VSn3S8 (#10) (under uniaxial strain of -2.4% in the [010] direction, other dimensions fixed) was studied in DFT (PBEsol), where its electronic density of states near the Fermi level (within about 0.4 eV) equals 0.316 states/eV per atom, its spin polarization around the Fermi energy equals 42.30 % and its largest local spin magnetic moment μ_spin equals 0.684 μ_B.
Within HSEsol, BaCaSn2O6 (#123) (at the lattice parameters of BaCaTi2O6) is found to have a theoretical Eg (direct) of 5.640 eV.
As measured, unstrained BP (F-43m) has a volume of 11.77 Å³/atom (diffraction). Within GFN1-xTB (tight binding), zinc-blende boron phosphide (#216) (under uniaxial strain of -0.5% in the [111] direction) is found to have a V/N of 11.9 Å³/atom.
Cu3TaAs2I2 (Cmm2) (+1.5% biaxial strain in the (010) plane) was studied in DFT (PBEsol), where its strain perpendicular to the (010) plane equals -1.088 %.
V4Zn5 (#139) (+1.6% biaxial strain parallel to (001)) was studied in DFT (PBEsol), where its strain perpendicular to the (001) plane equals -1.978 %.
As measured, MoSSe (P3m1) has a band gap of 1.96 eV (film, 1 layer, 13 K, scanning tunnelling spectroscopy). MoSSe (#156) (-0.75% biaxial strain parallel to (0001)) was studied in HSE06@PBE, where its theoretical bandgap energy equals 1.15 eV.
Experimentally, SnS (Pnma) has a formation enthalpy of -105 kJ/mol. Within r2SCAN meta-GGA, beta-SnS (Cmcm) (remark: doubtful: it includes the strain energy of another functional's geometry) is found to have a formation enthalpy of -0.47 eV per atom.
Measurements on HoB2 (P6/mmm) find a volume of 11.85 Å³/atom (diffraction). HoB2 (P6/mmm) was studied in MACE-MPA-0 (machine-learned potential), where its V/N equals 11.7 Å³/atom.
Within SCAN, ordered MoS0.5Se1.5 (#187) (-0.5% biaxial strain parallel to (0001)) is found to have a hole effective mass (harmonic mean over directions) of 1.131 mₑ.
LiZr2S4 (#12) was studied in r2SCAN meta-GGA, where its formation enthalpy equals -1.81 eV per atom.
Within r2SCAN meta-GGA, Ta2WMoC4 (#38) (+1.5% biaxial strain parallel to (010)) is found to have an electronic density of states near the Fermi level (within about 0.2 eV) of 0.596 states/eV per atom and a mean in-plane stress (negative in compression) of 10.55 GPa.
Within DFT (PBE), TiBiAl2O6 (R3) (remark: doubtful: it includes the strain energy of another functional's geometry) is found to have a formation enthalpy of -2.35 eV per atom.
Si2GeO6 (#21) (at a pressure of 5 GPa) was studied in rigid-ion Morse (force field), where its V/N equals 14.4 Å³/atom.
Si4GeC3 (#215) (+2% biaxial strain parallel to (001)) was studied in DFT (PBE) (remark: doubtful), where its electronic density of states near the Fermi level (within about 0.2 eV) equals 0.114 states/eV per atom.
V2S5 (I4/mmm) (at 1.5 GPa) was studied in DFT-LDA, where its V/N equals 27.1 Å³/atom.
Within DFT (PBEsol), W2Mo2SSe7 (#8) is found to have a theoretical Eg (direct) of 1.192 eV.
EuSrO2 (#10) (under uniaxial strain of +3.6% in the [001] direction) was studied in DFT (PBE), where its distance from O to its farthest first-shell neighbor equals 2.626 Å and its average strain perpendicular to the loading direction equals -0.790 %.
Within DFT (PBEsol), beta-tin silicon (#141) (under uniaxial strain of -2.4% in the [110] direction) is found to have an average strain perpendicular to the loading direction of 0.503 %.
HfS2 (hafnium disulfide) (#227) (-1% biaxial strain parallel to (111)) was studied in DFT (PBE), where its V/N equals 22.9 Å³/atom.
NbWO5 (#38) was studied in DFT (PBE), where its electronic density of states near the Fermi level (within about 0.2 eV) equals 0.462 states/eV per atom.
Within DFT-LDA, La3Ti2N3O4 (#119) (at a pressure of 12 GPa) is found to have a V/N of 12.2 Å³/atom.
ScTaMo2 (P2/m) was studied in DFT (PBE), where its formation enthalpy equals 0.10 eV per atom.
Within revPBE, Na2CdGeO4 (Pmm2) is found to have a formation enthalpy of -1.19 eV per atom.
Nb6InPb (#200) ((001) plane strained biaxially by +3%, remaining dimensions unchanged) was studied in PET-OMAD-S (machine-learned potential), where its strain energy Es equals 31.14 meV per atom and its mean in-plane stress (negative in compression) equals 8.326 GPa.